Simulation summary

Q: What does PBEsol give for TaNbO5 in No. 12 (uniaxial strain ∥ [010]: -2.4%)?
A: The calculated bandgap energy is 2.16 eV.

Task: estimate the rev-vdW-DF2 result for Ge2SbAlS5 in No. 156.
Answer: ρ_calc 4.086 g/cm3, mean NN distance 2.585 Å, lattice parameter a 3.739 Å, c-axis lattice parameter 15.25 Å and average distance from the S site to the atoms in its nearest-neighbour shell 2.667 Å

Task: estimate the GLLB-SC result for GeSi7 in No. 215 (uniaxial strain ∥ [111]: -1%).
Answer: calculated bandgap energy 0.63 eV

Q: What does PBE give for hafnium(IV) silicate in No. 141?
A: The mean atomic volume is 11.0 Å³ per atom.
Experiment gives it a volume of 10.73 Å³/atom (diffraction).

Task: estimate the PBEsol result for Heusler Ni2MnSn in No. 225 (+1.6% (111) biaxial strain, out-of-plane dimension fixed).
Answer: magnetization M 1.00 Bohr magnetons per atom
As measured, unstrained Ni2MnSn (L2_1 Heusler, Fm-3m) has a saturation moment per atom of 1.05 μB.

Task: estimate the PBEsol result for rutile-type beryllium difluoride.
Answer: average ε∞ 2.300, directionally averaged long-wavelength refractive index 1.517 and birefringence Δn (ne − no) 0.013
When BeF2 (amorphous) is measured, the refractive index is 1.275 (visible light, printed wavelength doubtful).

Q: What does PBEsol give for TaWRu2 in No. 47 (under 20 GPa pressure)?
A: The DOS near EF (about ±0.2 eV) is 0.963 states/eV per atom and the mean Fermi velocity ⟨vF⟩ is 4.625 10⁵ m/s.

Task: estimate the PBEsol result for SnGeSeTe in No. 123.
Answer: mean atomic volume 26.5 Å³ per atom

Q: What does PBE+D3(BJ) give for InGa3Te4 in No. 156 ((0001) plane strained biaxially by -1.6%)?
A: The lattice strain Δd/d0 of the (0001) planes is 1.111 %.

Task: estimate the MACE-MPA-0 (machine-learned potential) result for Mn3TeO6 in R3.
Answer: isotropic shear modulus μ (Hill approximation) 43.49 GPa, E_VRH 118.2 GPa, elastic stiffness constant C11 238.0 GPa, elastic stiffness constant C12 138.3 GPa, elastic stiffness constant C13 88.55 GPa and elastic stiffness constant C33 178.9 GPa

Q: What does LDA give for Cd5Hg2S7 in No. 160?
A: The E_form is -0.56 eV atom⁻¹.

Q: What does PET-OMat-S (machine-learned potential) give for NaAlSi in P4/nmm (+1% biaxial strain in the (110) plane, other dimensions held) (remark: without LO-TO splitting)?
A: The highest phonon wavenumber at q = 0 (without LO–TO splitting) is 370 cm^-1.

Q: What does LAK give for Mo3FeN4 in No. 10?
A: The DOS near EF (about ±0.2 eV) is 0.481 states/eV per atom, the spin polarization ratio near the Fermi energy is -8.74 % and the largest local spin magnetic moment μ_spin is 3.425 μB.

Q: What does PBE give for InY6Li in No. 187 (at the lattice parameters of CaY6Li)?
A: The mean NN distance is 3.521 Å and the average nearest-neighbor distance at the 12-coordinate In site is 3.563 Å.

Q: What does CHGNet 0.3.0+D3(BJ) (machine-learned potential) give for LiInPCl in No. 160 (under 4 GPa pressure) (remark: without LO-TO splitting)?
A: The highest phonon wavenumber at q = 0 (without LO–TO splitting) is 239 cm^-1.

Q: What does PBE give for Ag2LiScCl6 in No. 225 (under 6 GPa pressure)?
A: The mean atomic volume is 20.6 Å³ per atom.

Task: estimate the PBE result for Nb3MoCN3 in Pmm2.
Answer: DOS near EF (about ±0.2 eV) 0.480 states/eV per atom

Task: estimate the PBE result for Pb6S3Se2Te in No. 123.
Answer: mean atomic volume 30.1 Å³ per atom

Task: estimate the rVV10 result for a nanosheet of tungsten(IV) sulfide.
Answer: lowest Γ-point phonon frequency excluding acoustic modes (imaginary reported as negative) 277.9 cm^-1

Q: What does PBE+D3(BJ) give for 4H-Cu in P63/mmc?
A: The DOS near EF (about ±0.2 eV) is 0.306 states/eV per atom and the mean Fermi velocity ⟨vF⟩ is 9.842 10⁵ m/s.

Task: estimate the PBEsol result for orthorhombic magnesium silicon nitride in No. 33 ((100) plane strained biaxially by -2%).
Answer: longest Si bond length in the first coordination shell 1.762 Å and lattice strain Δd/d0 of the (100) planes 1.520 %

Q: What does PW91+SOC give for WC-type MoN in P-6m2?
A: The calculated bandgap energy is 0.00 eV.
Experimentally, MoN (P63mc) has a band gap of 0 eV (a metal, no gap).

Task: estimate the HSE06@PBE result for B3As2Sb in No. 156 (uniaxially strained by -2.4% along [0001], zero transverse strain).
Answer: calculated direct band gap 2.204 eV

Task: estimate the r2SCAN result for Ti2Nb3Mo3 in No. 25.
Answer: longest Nb bond length in the first coordination shell 3.350 Å

Q: What does SevenNet-0 (machine-learned potential) give for YSc2In2N5 in No. 71?
A: The mean atomic volume is 12.8 Å³ per atom.

Q: What does PBEsol give for a sheet of SnO (-0.8% biaxial strain in its plane)?
A: The ionization potential is 5.44 eV.

Task: estimate the r²SCAN+D4 result for AgMg2GaSe4 in No. 31 (+3.6% (010) biaxial strain, out-of-plane dimension fixed).
Answer: energy relative to the unstrained structure 23.67 meV/atom and mean in-plane normal stress in the tension-positive convention 3.875 GPa

Q: What does PBE give for cubic barium titanium oxide ((001) plane strained biaxially by +2%)?
A: The mean atomic volume is 13.5 Å³ per atom.
When unstrained BaTiO3 (Pm-3m) is measured, the volume is 12.89 Å³/atom (diffraction).

Task: estimate the r2SCAN result for Mn2SiGe in No. 4.
Answer: magnetization M 1.03 Bohr magnetons per atom
As measured, MnSi0.5Ge0.5 (alloy, B20 cubic chiral, P213) has a saturation moment per atom of 0.5 μB (high-field magnetization).

Task: estimate the PBE result for ErFeCo3B in No. 191.
Answer: E_form -0.34 eV atom⁻¹

Task: estimate the PBEsol result for AlB2-type ZrB2 in P6/mmm.
Answer: DOS near EF (about ±0.2 eV) 0.098 states/eV per atom

Q: What does CHGNet 0.3.0+D3(BJ) (machine-learned potential) give for W2Mo2SSe7 in Cm (+1.5% biaxial strain in the (100) plane)?
A: The energy relative to the unstrained structure is 6.200 meV/atom and the mean in-plane normal stress in the tension-positive convention is 3.193 GPa.